crystal; space group; theory; V/N [Å^3/atom]; experiment
GaGeSe; R-3m; HSE06+D3; 23.3; -
AlCaFO4Sr2; P4/mbm; HSEsol; 13.0; -
C5Mo2Nb4; C2/m; r²SCAN; 11.9; -
Ag2BaSe4Si; I222; r2SCAN+rVV10; 25.8; -
Na2Si2O5; Pccn; r²SCAN; 13.7; Na2Si2O5 (P21/c): volume 13.09 Å³/atom (diffraction)
HoO6OsSr2; I4/m; r²SCAN; 13.7; -
SrCu2SiO4; I-42m; r²SCAN; 11.9; -
Al5AsP4; Cmc21; r2SCAN+rVV10; 20.9; -
Ca2Ir2Sn; C2/c; GGA-PBEsol; 21.9; -